Computed values

Q: What does DFT (LDA) give for LuCsTeSe [R3m]?
A: The electron effective mass m* is 0.44 m_0.

Q: What does SG4 give for Ni2PtPdGeSi [P4mm] (-1.6% strain applied along the [110] axis)?
A: The N(E) within ~0.2 eV of EF is 0.182 states/eV per atom, the E_strained − E_unstrained is 2.752 meV/atom and the stress along the uniaxial loading direction (positive for tension) is -4.301 GPa.

Q: What does r2SCAN+SOC give for ordered Hf0.5Ti0.5Au [P4mm] (under 2.5 GPa)?
A: The N(E) within ~0.2 eV of EF is 0.485 states/eV per atom and the mean Fermi velocity ⟨vF⟩ is 4.518 10⁵ m/s.

Q: What does MS2 give for NbWGeSi3 [P4/mmm]?
A: The V/N is 14 A^3/atom.

Q: What does r2SCAN-L give for In4Pd3Ir [P4/mmm] (remark: doubtful: it includes the strain energy of another functional's geometry)?
A: The formation enthalpy is -0.4 eV atom⁻¹.

Task: estimate the r2SCAN+rVV10 result for Cd3As2O8 [P-1].
Answer: electron effective mass m* 0.31 m_0

Task: estimate the HISS result for wurtzite cadmium monoxide.
Answer: calculated band-gap energy 1.9 eV
In experiments on CdO (Fm-3m), the optical gap is 2.5 eV (direct).

Task: estimate the hybrid DFT (HSE06) result for In2ZnTi [P4/mmm].
Answer: N(E) within ~0.2 eV of EF 0.271 states/eV per atom, ν (Hill average) 0.260, polycrystalline longitudinal elastic wave velocity vl 4.635 km/s, polycrystalline shear wave velocity 2.642 km/s and Debye temperature from elastic wave velocities 329.7 K

Task: estimate the DFT (PBEsol) result for Co6ZnGaPb4 [P6/mmm].
Answer: N(E) within ~0.4 eV of EF 1.156 states/eV per atom, spin polarization P close to the Fermi level -52.04 %, arithmetic mean of the Voigt and Reuss shear moduli 27.24 GPa, Young's modulus (Voigt–Reuss–Hill average) 75.96 GPa, stiffness matrix element C11 158.0 GPa and stiffness matrix element C12 141.2 GPa

Q: What does hybrid DFT (HSE06) give for ScRh2CuB [P4/mmm]?
A: The V/N is 13 A^3/atom.

Q: What does HSE12s give for TaVGa [Imma] (-1% biaxial strain in the (100) plane)?
A: The N(E) within ~0.2 eV of EF is 0.500 states/eV per atom, the E_strained − E_unstrained is 3.789 meV/atom and the average in-plane stress (tensile positive) is -4.158 GPa.

Q: What does DFT (r2SCAN) give for InAlZn2Ag2Se6 [P1]?
A: The V/N is 25 A^3/atom.

Task: estimate the DFT (r2SCAN) result for In4As2PSb [I-4] (+1% equibiaxial strain in (001)).
Answer: εzz (z normal to the (001) plane) -1.091 %

Q: What does PET-OMat-S (machine-learned potential) give for gadolinium(III) oxide [C2/m] (constrained to the In2O3 lattice)?
A: The softest optical mode frequency at q = 0 (negative if unstable) is 54.29 1/cm.

Task: estimate the B3LYP result for NaGaAs [C2/m] (-1% biaxial strain in the (001) plane).
Answer: calculated band-gap energy 1.1 eV

Q: What does hybrid DFT (HSE06) give for VLiTe2 [P6_3/mmc] (constrained to the LiNbTe2 lattice) (remark: without LO-TO splitting)?
A: The ω_max(Γ) is 314 1/cm.

Task: estimate the r2SCAN-L result for Pt2TiS2Se4 [P3m1].
Answer: N(E) within ~0.2 eV of EF 0.231 states/eV per atom

Q: What does hybrid DFT (HSE06) give for InZnY2 [P4/mmm]?
A: The Debye temperature from elastic wave velocities is 290.4 K.

Task: estimate the PET-OMAD-S (machine-learned potential) result for post-perovskite calcium ruthenium trioxide.
Answer: arithmetic mean of the Voigt and Reuss shear moduli 79.39 GPa, Young's modulus (Voigt–Reuss–Hill average) 206.0 GPa, ν (Hill average) 0.298, polycrystalline longitudinal elastic wave velocity vl 6.918 km/s, polycrystalline shear wave velocity 3.713 km/s and Debye temperature from elastic wave velocities 556.6 K
Experimentally, it has a Debye temperature of 607 K (polycrystal, calorimetric, low-temperature heat capacity).

Q: What does PET-OMat-S (machine-learned potential) give for AlAgGeSe4 [I-4]?
A: The formation enthalpy is -0.5 eV atom⁻¹.

Q: What does DFT (r2SCAN) give for AlGaB3N5 [R3m] (+1.5% equibiaxial strain in (0001))?
A: The cell length a is 2.849 Å, the c is 34.39 Å, the calculated density is 4.105 g/cm3, the avg. NN distance rNN is 1.627 Å, the shortest Al–neighbor distance in the first coordination shell is 1.800 Å and the maximum distance from Al to its first-shell neighbors is 1.874 Å.

Task: estimate the hybrid DFT (HSE06) result for Al2PSb [Pmn21].
Answer: calculated minimum direct energy gap 1.134 eV

Task: estimate the DFT (r2SCAN) result for InAg2Au [P4/mmm].
Answer: N(E) within ~0.2 eV of EF 0.273 states/eV per atom, mean Fermi velocity ⟨vF⟩ 12.53 10⁵ m/s, arithmetic mean of the Voigt and Reuss shear moduli 22.20 GPa, Young's modulus (Voigt–Reuss–Hill average) 62.12 GPa, stiffness matrix element C11 122.6 GPa and stiffness matrix element C12 108.3 GPa

Q: What does MGGAC give for Zn3Zr2TiN6 [P31m]?
A: The reciprocal of the direction-averaged inverse hole effective mass is 0.511 m_0.

Q: What does PET-OMAD-S (machine-learned potential) give for 2H-metallic silver (remark: without LO-TO splitting)?
A: The ω_max(Γ) is 171 1/cm.

Task: estimate the BEEF-vdW result for GaPdSc [P-6m2].
Answer: bulk resistivity × MFP, basal plane 16.02 10⁻¹⁶ Ω m² and c-axis resistivity–mean free path product 9.818 10⁻¹⁶ Ω m²

Task: estimate the DFT (PBEsol) result for TiP4 [C2/m].
Answer: K0 113 GPa

Q: What does hybrid DFT (HSE06) give for Zn2HgCdTe3Se [Cm]?
A: The calculated band-gap energy is 0.9 eV.

Q: What does hybrid DFT (HSE06) give for PdP2O6 [Pmna]?
A: The maximum distance from O to its first-shell neighbors is 1.589 Å.

Task: estimate the DFT (r2SCAN) result for Mg3BaO4 [Pm-3m].
Answer: formation enthalpy -2.2 eV atom⁻¹

Task: estimate the PET-MAD-S 1.6 (machine-learned potential) result for Te3SeO8 [C2] (under 4 GPa) (remark: without LO-TO splitting).
Answer: ω_max(Γ) 813 1/cm

Task: estimate the r2SCAN+D4 result for potassium hexafluoroiodate(V) [R-3].
Answer: calculated band-gap energy 4.2 eV